r²SCAN predicts that the titanium tin carbide Ti<sub>3</sub>SnC<sub>2</sub> in R3m has a volume of 13.3 Å³ per atom. GGA-PBEsol predicts that LaCoSn<sub>2</sub> intermetallic in Cmcm has a net magnetic moment of 0.00 μB per atom. r²SCAN predicts that BaInPF in R-3m has a volume of 25.1 Å³ per atom. r²SCAN predicts that the copper platinum sulfide CuPt<sub>2</sub>S<sub>4</sub> in P2/m has a density-of-states mass of the electrons of 0.337 mₑ, an electron mass in the lightest direction of 0.258 mₑ, an electron mass in the heaviest direction of 0.50 mₑ, an electrons' distance to the next band at their edge of 1.49 eV, a density-of-states mass of the holes of 0.972 mₑ and a hole mass in the lightest direction of 0.377 mₑ. Measurements on HgIn2S4 (Fd-3m) find a smallest direct gap of 1.75 eV (optical reflection) and a density of 5.79 g/cm³ (spinel). HSE gives the mercury indium sulfide HgIn<sub>2</sub>S<sub>4</sub> in Fd-3m a computed least direct gap of 1.72 eV, a density of 5.69 g/cm³ and an energy above competing phases of -34 meV/atom. r²SCAN gives the magnesium palladium arsenide MgPdAs in I4/mmm a formation energy of -0.64 eV per atom. r²SCAN gives LuHfC2 in R-3m a density of 11.70 g/cm³, an energy above competing phases of 109 meV/atom, a cohesive energy of 7.17 eV/atom and a states at Fermi level of 0.42 per eV per atom. isotropic Eliashberg theory in PBEsol gives YRhP in P63/mmc a superconducting temperature by isotropic Eliashberg theory of 7.8 K. r²SCAN predicts that AlPaWO7 in R3m has a net magnetic moment of 0.00 μB per atom. r²SCAN predicts that the lutetium gold silicide LuAu<sub>2</sub>Si<sub>2</sub> in I4/mmm has a formation energy of -0.47 eV per atom. r²SCAN+rVV10 with independent particles and HSE06's gap gives K<sub>2</sub>BrClF<sub>2</sub> in Cmcm (gap: HSE06, wavelength: 532, thickness: 500) a spread of the onset of absorption between polarisations of 0.54 eV, an absorption coefficient at 532 nm of 0.00 per μm, a limiting solar efficiency of a film 500 nm thick of 0.0 % and an electronic permittivity by independent particles of 2.44. HSE gives the calcium tin phosphide CaSn<sub>2</sub>P<sub>2</sub> in R-3m a computed band gap of 0.00 eV. r²SCAN+rVV10 predicts that BaPt<sub>2</sub>Bi<sub>2</sub> intermetallic in P4/nmm has a formation energy of -0.67 eV per atom. linear response in PBEsol predicts that the barium gold mercury antimonide Ba<sub>4</sub>AuHgSb<sub>2</sub> in P4/mmm has an electron-phonon coupling λ of 0.78. HSE gives TlGeI<sub>2</sub>Cl in Cc a computed least direct gap of 1.31 eV. r²SCAN+rVV10 predicts that TlVOF4 in P21/c has a density of 5.60 g/cm³, an energy above competing phases of -68 meV/atom and a cohesive energy of 4.69 eV/atom. a calculation of effective masses (r²SCAN on HSE06's structure, without spin-orbit coupling) predicts that MgB<sub>2</sub>C<sub>2</sub> in Cmce has a distance from the holes' edge to the other spin's of 0.00 eV and a mean mass of the heavier carrier in r2SCAN of 0.64 mₑ. a calculation of effective masses (r²SCAN on HSE06's structure, without spin-orbit coupling) predicts that the barium bismuth tantalum oxide Ba<sub>2</sub>BiTaO<sub>6</sub> in C2/m has a hole mass in the lightest direction of 0.41 mₑ, a hole mass in the heaviest direction of 0.49 mₑ, a holes' distance to the next band at their edge of 1.71 eV, an electrons' least distance to the next band, among the states near their edge of 0.27 eV and a holes' least distance to the next band, among the states near their edge of 1.47 eV. r²SCAN+rVV10 gives the niobium rhodium antimonide NbRhSb in F-43m a largest atomic moment of 0.68 μB, a magnetisation of 0.19 T, a size of the spin polarisation at Fermi level of 80 % and a lead of parallel spins over the best other order of 48 meV per magnetic atom. r²SCAN gives Ag<sub>3</sub>Ir(CN)<sub>6</sub> in Cm a net magnetic moment of 0.00 μB per atom. DD-r²SCANH with spin-orbit coupling gives the sodium zirconium manganese hydride NaZrMnH<sub>6</sub> in P3m1 a computed band gap of 2.27 eV. r²SCAN+rVV10, from the optical spectrum gives the strontium copper indium nitride Sr<sub>8</sub>Cu<sub>3</sub>In<sub>4</sub>N<sub>5</sub> in Immm a plasma energy of the free electrons of 2.26 eV. at 0 K, r²SCAN predicts that RbIO3 in Cmc21 has a largest clamped Pockels coefficient r of 6.22 pm/V, a largest clamped n³r of 37.3 pm/V and a clamped n³r over the permittivity along the field in the best direction of 4.71 pm/V. r²SCAN, of the electrons alone, at long wavelengths gives the cesium lutetium sulfide CsLuS<sub>2</sub> in R-3m a refractive index of 2.168 and a birefringence of 0.129.